Computed values

w-boron nitride [P6₃mc] (at 2 gigapascals) was studied in GGA-PBE (remark: without LO-TO splitting), where its top optical phonon equals 1118 cm-1. In experiments on BN (hexagonal layered (h-BN), P63/mmc) at ambient pressure, the highest zone-centre phonon is 1365 cm⁻¹ (powder, Raman spectroscopy). cobalt orthosilicate [Fd3̄m] (biaxially strained by +2.4% in the (110) plane, cell otherwise fixed) was studied in PET-OMat-S (machine-learned potential), where its energy relative to the unstrained cell equals 14.15 meV/atom and its mean in-plane stress, positive in tension equals 9.096 GPa.